First-principles data

When HfPdZr (#127) is calculated with GGA-PBE, the magnetic moment per atom is 0.00 μ_B/atom.
We ran r²SCAN on La3N6Os2 (#139) and found that its formation enthalpy is -0.89 eV per atom.
We ran r²SCAN on TeO2 (tellurium dioxide) (#4) and found that its magnetic moment per atom is 0.00 μ_B/atom.
When Mg2FeRuO6 (R32) is calculated with r²SCAN+U, the magnetic moment per atom is 0.00 μ_B/atom.
When Al(NO3)(SeO3)·6H2O (#146) is calculated with r²SCAN+rVV10, the formation enthalpy is -1.14 eV per atom.
We ran r²SCAN+rVV10 on ThSiF8 (Amm2) and found that its mass density is 4.80 g cm⁻³ and its E_coh is 5.69 eV per atom.
When Co3NiSi2 (P21/m) (double counting: fixed, kelvin: 600) is calculated with PBEsol+DMFT at 600 K with a fixed double counting, the magnetic-ion share of the DMFT DOS at the gap edge where that share is smaller (0 if gapless or if a wide band sets the gap) is 0.0 %.
We ran HSE06 on AlLi2O4Rh (#12) and found that its calculated direct gap Eg^dir is 3.76 eV.
When Ba4FHgLiTl (#129) is calculated with r²SCAN, the calculated band gap Eg is 0.00 eV.
When Cu2KSe4V (#28) is calculated with r²SCAN+rVV10, the formation enthalpy is -0.78 eV per atom.
When Cd2F8Zr (#121) is calculated with r²SCAN0, the formation enthalpy is -3.30 eV per atom.
When Li3Si (C2/m) is calculated with GGA-PBE, the mass density is 1.23 g cm⁻³, the formation energy ΔEcp relative to the most competing phases is 98 meV atom⁻¹, the E_coh is 2.51 eV per atom and the DOS at EF is 0.24 per eV per atom.
We ran an optimally tuned hybrid with spin-orbit coupling on KSe2Y (#166) and found that its calculated band gap Eg is 3.39 eV.
We ran HSE06 on LiCuNbBr7 (C2/m) and found that its calculated band gap Eg is 1.12 eV.
We ran HSE06 on LiNdO2 (#14) (remark: 4f levels left out) and found that its calculated direct gap Eg^dir is 5.42 eV.
When LiNiFeV2O8 (P-1) (element: Li) is calculated with r²SCAN, the mean binding energy of lithium in the compound is 4.18 eV per atom, the average open-circuit voltage (OCV) for full lithium removal is 4.18 V, the ΔV/V0 on Li insertion (V0 = volume of the Li-free host) is 14.2 %, the energy of the fully Li-extracted structure relative to competing phases is 46 meV atom⁻¹ and the V_avg for complete Li removal is 4.18 V.
When BiInS3 (#62) is calculated with r²SCAN+rVV10, the magnetic moment per atom is 0.00 μ_B/atom.
We ran r²SCAN+U on CuF6Mn2 (#29) and found that its formation enthalpy is -2.57 eV per atom.
We ran r²SCAN+rVV10 on MoO2Cl2 (molybdenum dichloride dioxide) (#42) and found that its G-modulus is 15 GPa and its elastic modulus is 38 GPa.
When BIr3Zr (#221) is calculated with r²SCAN, the K0 is 274 GPa.
We ran r²SCAN+rVV10 on AsMn2TeTl (#129) and found that its formation enthalpy is -0.39 eV per atom.
We ran r²SCAN+D4 on Bi5I5S3Se2 (#8) and found that its mean atomic volume is 33.1 Å³/atom.
When Cl6MnRe (#146) is calculated with r²SCAN+U, the maximum local magnetic moment is 4.44 μ_B, the magnetisation μ0M is 0.12 T and the E(lowest non-FM order) − E(FM) is -66 meV per magnetic atom.
When Ca3CoFe8O16 (#160) is calculated with r²SCAN, the mean atomic volume is 11.7 Å³/atom.
We ran the Bethe-Salpeter equation (on r²SCAN's bands) on MgGe(BO3)2 (P-31c) (gap: HSE06) and found that its lowest singlet exciton binding energy from the Bethe–Salpeter equation is 0.595 eV, its energy of the first bright exciton relative to the lowest singlet exciton is 0.000 meV, its total oscillator strength per unit volume of the lowest-energy bright exciton is 0.81 per nm³, its oscillator strength f of the lowest-energy bright exciton, maximized over light polarization is 1.2 per nm³ and its E(S1) − E(T1) is 207.6 meV.
When double perovskite F6InNaRb2 is calculated with PBE0, the magnetic moment per atom is 0.00 μ_B/atom.
When AsCaTeY (#11) is calculated with GGA-PBE, the magnetic moment per atom is 0.00 μ_B/atom.
We ran r²SCAN+rVV10 on TaNbO3F4 (P21) and found that its mean atomic volume is 12.8 Å³/atom.
When B5C2 (#5) is calculated with r²SCAN, the calculated band gap Eg is 3.15 eV.
When Na5CoO4 (Pmmn) is calculated with GGA-PBE, the mean atomic volume is 14.5 Å³/atom. In experiments on Na5CoO4 (Pbca), the volume is 14.00 Å³/atom (diffraction).
We ran r²SCAN+U on CoSiF6 (cobalt hexafluorosilicate) (#12) and found that its magnetic moment per atom is 0.00 μ_B/atom.
When LaNi2O6Sb (#176) is calculated with r²SCAN+rVV10, the formation enthalpy is -2.04 eV per atom.